DFT results

Sr3Ni2O5 [Immm] by r2SCAN -> mean atomic volume 14 Å³/atom
antiperovskite Y3SnC by r²SCAN+rVV10 -> mean atomic volume 23 Å³/atom
Ba3Mo2O7 [#139] by PBEsol -> mean atomic volume 14 Å³/atom
Ca2LaBiO6 [#7], NSP calculation by r²SCAN+rVV10 -> mean atomic volume 15 Å³/atom
Sr4AuZn3 [#25] by r2SCAN -> mean atomic volume 31 Å³/atom
Sc5Sb4S [I4/m] by r²SCAN+rVV10 -> mean atomic volume 24 Å³/atom
KNi2In9 [#191] by PBEsol -> mean atomic volume 23 Å³/atom; vs expt.: volume 23.64 Å³/atom (293 K, diffraction)
Ge2Se3 [#14] by optB86b-vdW -> mean atomic volume 26 Å³/atom
Nb4H3Se2S6 [P-6m2] by r²SCAN+rVV10 -> mean atomic volume 17 Å³/atom
magnesium diselenite [#60] by r2SCAN -> mean atomic volume 13 Å³/atom
BaPd2O4 [#88] by r2SCAN -> mean atomic volume 15 Å³/atom
TiNbB2 [#38] by r2SCAN -> mean atomic volume 11 Å³/atom
TaW4 [#87] by r2SCAN -> mean atomic volume 16 Å³/atom
TlBiS2 [R-3m] by r2SCAN -> mean atomic volume 27 Å³/atom; vs expt.: volume 26.59 Å³/atom (295 K, diffraction)
PuSb [P4/mmm] by r2SCAN -> mean atomic volume 28 Å³/atom; vs expt.: PuSb (Fm-3m): volume 30.15 Å³/atom (diffraction)
LaCoGe3 [I4mm] by r2SCAN -> mean atomic volume 19 Å³/atom; vs expt.: volume 18.67 Å³/atom (diffraction)
ZnZrNb2O8 [P2] by r2SCAN -> mean atomic volume 12 Å³/atom
LaPd5 [P6/mmm] by r2SCAN -> mean atomic volume 18 Å³/atom; vs expt.: volume 17.97 Å³/atom (diffraction)